Calculated properties

DFT (PBEsol) predicts that rhombohedral DyPo (space group R3̄m, no. 166) has a mean atomic volume of 32.0 A^3/atom. Measurements on DyPo (Fm-3m) find a volume of 29.99 Å³/atom (diffraction).

SOGGA predicts that RbKNaP (space group P63mc) has a mean atomic volume of 31.2 A^3/atom.

r2SCAN+D3(BJ) predicts that monoclinic arsenic monoselenide (AsSe) (space group P2₁/c, no. 14) (at p = 4 GPa) has a mean atomic volume of 22.8 A^3/atom. Experimentally, AsSe (P21/c) at ambient pressure has a volume of 26.65 Å³/atom (diffraction).

DFT (PBEsol) gives In6NSb2PAs2 (space group Cm) (+2.4% biaxial strain in the (001) plane) a mean atomic volume of 27.5 A^3/atom.